At the DFT (r2SCAN) level, Zr2Al3 (Fdd2, #43) shows a ΔH_f of -0.58 eV per atom. Experimentally, Zr2Al3 (Fdd2) has a formation enthalpy of -270 kJ/mol (Knudsen effusion).
At the DFT (r2SCAN) level, CdSn3Se4 (R-3m) shows a ΔH_f of -0.46 eV per atom.
At the vdW-DF-C09 level, La5In3 (I4/mcm) (remark: doubtful: it includes the strain energy of another functional's geometry) shows a ΔH_f of -0.39 eV per atom.
At the PET-OMat-S (machine-learned potential) level, Sn4Cd2Te3S3 (Amm2, #38) shows a ΔH_f of -0.31 eV per atom.
According to DFT (r2SCAN), MgZn3Cd2S2Se4 (Cm, #8) has a ΔH_f of -0.94 eV per atom.
According to PET-OMAD-S (machine-learned potential), Mg2Ir3Zn6 (C2/m, #12) has a ΔH_f of -0.25 eV per atom.
According to SOGGA, SrNiIn (Pnma, #62) (remark: doubtful: it includes the strain energy of another functional's geometry) has a ΔH_f of -0.21 eV per atom.
According to MS0, hexagonal gallium(III) sulfide (remark: doubtful: it includes the strain energy of another functional's geometry) has a ΔH_f of -0.72 eV per atom. As measured, Ga2S3 (Cc) has a formation enthalpy of -122.8 kcal/mol, or -1.065 eV/atom (298 K).
At the MS2 level, Mg2Sn2GeO8 (C2) (remark: doubtful: it includes the strain energy of another functional's geometry) shows a ΔH_f of -2.03 eV per atom.
At the SG4 level, Hf3TiTa4Si4 (Amm2, #38) shows a ΔH_f of -0.70 eV per atom.
At the DFT (r2SCAN) level, BaCa2Ag3O6 (C2/m, #12) shows a ΔH_f of -1.61 eV per atom.
At the DFT (r2SCAN) level, VWTaC3 (P3m1, #156) shows a ΔH_f of -0.36 eV per atom.
At the hybrid DFT (HSE06) level, Nb4Co3 (P6/mmm, #191) shows a ΔH_f of 0.17 eV per atom.
At the PET-OMat-S (machine-learned potential) level, V3Cr2Ru (P4/mmm, #123) shows a ΔH_f of -0.21 eV per atom.
At the PET-OMat-S (machine-learned potential) level, Ag2AlTe3 (Cc, #9) shows a ΔH_f of -0.23 eV per atom.
At the DFT (LDA) level, V16ON (Cmmm, #65) (remark: doubtful: it includes the strain energy of another functional's geometry) shows a ΔH_f of -0.53 eV per atom.
At the SevenNet-l3i5 (machine-learned potential) level, Hf3CuGa3 (C2/m, #12) shows a ΔH_f of -0.46 eV per atom.
According to DFT (r2SCAN), a two-dimensional crystal of CaGe2P2 (R-3m, #166) (1 layer) (remark: doubtful: it includes the strain energy of another functional's geometry) has a ΔH_f of -0.42 eV per atom.
According to DFT (r2SCAN), CuNi2GeO6 (R3, #146) has a ΔH_f of -1.21 eV per atom.
According to DFT (PBEsol), SrGa2Te4 (Cccm, #66) has a ΔH_f of -0.73 eV per atom.
According to MACE-MPA-0 (machine-learned potential), pyrite-type ruthenium disulfide has a ΔH_f of -0.56 eV per atom. Measurements on RuS2 (Pa-3) find a formation enthalpy of -47 kcal/mol (298 K).
At the PET-OMat-S (machine-learned potential) level, Ag2AlGaTe4 (P2_1, #4) shows a ΔH_f of -0.28 eV per atom.
According to r²SCAN+D3(BJ), a two-dimensional crystal of VSnSSe3 (Pm, #6) (1 layer) has a ΔH_f of -0.53 eV per atom.
At the DFT (r2SCAN) level, Sr3PtAl3Sn2 (P-62m, #189) shows a ΔH_f of -0.63 eV per atom.
According to MACE-MPA-0 (machine-learned potential), La3YPtCu3 (Pmm2, #25) has a ΔH_f of -0.45 eV per atom.
According to vdW-DF-cx, barium platinate (BaPtO3) (C2/m, #12) has a ΔH_f of -1.78 eV per atom.
At the r²SCAN+rVV10 level, La3Ni2N3P2 (I4/mmm) shows a ΔH_f of -1.41 eV per atom.
At the MS-PBEl level, BaIrO5 (P-1, #2) (remark: doubtful: it includes the strain energy of another functional's geometry) shows a ΔH_f of -1.06 eV per atom.
At the DFT (r2SCAN) level, Zn6S5Se (C2, #5) shows a ΔH_f of -0.97 eV per atom.
According to DFT (PBEsol), Hf4Ta3MoGe4 (Pm, #6) has a ΔH_f of -0.65 eV per atom.
According to DFT (LDA), Cu2SiO3 (Cmc21) (remark: doubtful: it includes the strain energy of another functional's geometry) has a ΔH_f of -1.69 eV per atom.
According to DFT (PBEsol), CsVS3 (P-1, #2) has a ΔH_f of -1.04 eV per atom.